First-principles data

formula  space group  system  theory  result  experimental value
tetragonal EuPd2Si2  No. 139  -  GGA-PBEsol  a-axis length 4.164 Å; cell length c 9.947 Å  a = 4.242, c = 9.88 Å (295 K, synchrotron powder X-ray diffraction)
rock-salt SmTe  Fm-3m  4f electrons in the valence, on the r2SCAN+U structure  CAM-B3LYP  calculated band gap Eg 3.80 eV  band gap 0.65 eV
full-Heusler LiPd2Ge  -  -  revPBE  speed of sound for longitudinal waves 4.24 km/s; transverse sound velocity 1.87 km/s; T_Debye 245 K  Debye temperature 244 K (from the heat capacity's T³ term, on a polycrystal)
zircon-type CeVO4  -  -  GGA-PBEsol  Ce spin magnetic moment ms 0.68 μB  -